Simulation summary

PW91 run on tetragonal AlScGaN3 (I4mm), (1 1 0)-oriented surface, 8.6 Å thin film finished: E_vac − E_VBM = 4.22 eV
PBEsol run on α-PbO (P4/nmm), freestanding sheet, 3L finished: E_vac − E_VBM = 4.09 eV
LDA run on MoSTe, freestanding sheet (remark: doubtful) finished: E_vac − E_VBM = 6.13 eV
PBE run on orthorhombic PbGeSSe (Pmn2_1), (1 0 0)-oriented surface, 10.2 Å thin film finished: E_vac − E_VBM = 4.58 eV
r2SCAN run on orthorhombic ScIn2N3 (Cmc2_1), (1 0 0)-oriented surface, 5.3 Å thin film finished: E_vac − E_VBM = 5.27 eV
optB88-vdW run on monoclinic Hf3S5Se (Cm), freestanding sheet, 2L finished: E_vac − E_VBM = 6.33 eV
HSE06@PBE run on Cd2ZnS2Se (P3m1), (11-20) surface, 4.1 Å film finished: E_vac − E_VBM = 6.65 eV
PBE run on InAl2PAs2 (Imm2), (100) surface, 4.1 Å film finished: E_vac − E_VBM = 5.53 eV
LDA run on monoclinic Ga2AlAs2Sb (Cm), (0 1 0)-oriented surface, 4.2 Å thin film finished: E_vac − E_VBM = 5.32 eV
PBEsol run on tetragonal Pb4SSe3 (P4/mmm), (1 1 0)-oriented surface, 15.1 Å thin film finished: E_vac − E_VBM = 4.43 eV
PBE run on trigonal Pb3S2Se (P-3m1), (11-20)-oriented surface, 8.4 Å thin film finished: E_vac − E_VBM = 4.61 eV
PBEsol run on stishovite (SiO2) (P42/mnm), (110) surface, 14.8 Å film finished: E_vac − E_VBM = 7.92 eV; vs experiment: SiO2 (amorphous): ionisation energy 9.4 eV
B3LYP run on orthorhombic BaZnF4 (Cmc2_1), (0 1 0)-oriented surface, 7.3 Å thin film finished: E_vac − E_VBM = 9.05 eV
HSE06@PBE run on MgSiAs2 (Pna21), (010) surface, 12.6 Å film finished: E_vac − E_VBM = 5.73 eV
PBE run on Al2TeSe, As(Te) defect (site 3 of 3) in a sheet, with 11.1% arsenic finished: E_vac − E_VBM = 5.23 eV
PBE+U run on CrF2 (P21/c), (010) surface, 11.6 Å film finished: E_vac − E_VBM = 5.38 eV
MS2 run on trigonal GaAl2P3 (P3m1), (11-20)-oriented surface, 3.9 Å thin film finished: E_vac − E_VBM = 6.18 eV
PBE run on tetragonal NaC (I4_1/acd), (1 1 0)-oriented surface, 9.6 Å thin film finished: E_vac − E_VBM = 4.88 eV
PW91 run on LiBO2 (I-42d), (110) surface, 8.9 Å film finished: E_vac − E_VBM = 6.56 eV
HSE06@PBE run on HfO2 (P42/nmc), (100) surface, 10.8 Å film finished: E_vac − E_VBM = 7.06 eV
HSE03 run on monoclinic In3AlGaN2As3 (Cm), (0 1 0)-oriented surface, 3.9 Å thin film finished: E_vac − E_VBM = 5.81 eV
rev-vdW-DF2 run on Ge2Sb2Se5, freestanding sheet finished: E_vac − E_VBM = 5.41 eV
r2SCAN+rVV10 run on trigonal MgZn3O4 (P3m1), (11-20)-oriented surface, 4.9 Å thin film finished: E_vac − E_VBM = 5.92 eV
r2SCAN run on Sb4S3Te3, freestanding sheet (remark: doubtful) finished: E_vac − E_VBM = 5.17 eV
PBE+U run on tetragonal SrTiO3 (I4/mcm), (100) surface, 11.1 Å film finished: E_vac − E_VBM = 5.90 eV; vs experiment: SrTiO3 (cubic perovskite, Pm-3m): ionisation energy 7.5 eV ((001) face, photoelectron spectroscopy)
LDA run on Sc2AlN3 (Immm), (001) surface, 13.9 Å film finished: E_vac − E_VBM = 3.71 eV
HSE06 run on rhombohedral CsKBr2 (R-3m), (11-20)-oriented surface, 7.5 Å thin film finished: E_vac − E_VBM = 5.98 eV
PBE run on tetragonal TiBrCl (P4/nmm), (1 0 0)-oriented surface, 6.9 Å thin film finished: E_vac − E_VBM = 4.07 eV
HSE06@PBE run on zinc-blende GaAs (F-43m), (110) surface, 22.4 Å film finished: E_vac − E_VBM = 5.24 eV; vs experiment: ionisation energy 5.48 eV (single crystal, (110) face, 1x1 surface)
PBE run on tetragonal Na3VO4 (I-42m), (1 0 0)-oriented surface, 5.0 Å thin film finished: E_vac − E_VBM = 4.51 eV
PBE run on CaO, (0 0 1)-oriented surface, 14.5 Å thin film finished: E_vac − E_VBM = 4.06 eV
revPBE+D3(BJ) run on CaCdF4 (P4/mmm), (101) surface, 9.5 Å film finished: E_vac − E_VBM = 7.93 eV